B2 AlCo [Pm3̄m, cubic] by DFT (PBEsol) => theoretical density 6.342 g/cc, nearest-neighbor distance averaged over all atoms 2.445 angstrom, unit-cell edge length a 2.823 angstrom, average of the 8 shortest interatomic distances from the Co site 2.445 angstrom; vs experimental value: density = 6.1 g/cm³, a = 2.85 Å (CsCl type)
ordered Si₀.₅Sn₀.₅ [P6̄m2, hexagonal], under biaxial strain of +0.75% in the (0001) plane by DFT (PBE) => total energy per atom referenced to zero strain 1.349 meV/atom, mean in-plane stress (negative in compression) 0.969 GPa
Cu by DFT (PBEsol) => volume per atom 11 A^3/atom; vs experimental value: volume = 11.60 Å³/atom (diffraction)
C54 Si₂Ti [Fddd, orthorhombic], +0.75% [010] uniaxial strain by DFT (r2SCAN) => DOS near EF (about ±0.2 eV) 0.344 states/eV per atom, ħω_p (directional average) 5.333 eV, direction-averaged ρλ 11.97 10⁻¹⁶ Ω m², total energy per atom referenced to zero strain 0.752 meV/atom, tension-positive uniaxial stress 2.340 GPa; vs experimental value: unstrained Si2Ti (Fddd): plasma energy = 4.2 eV (optical)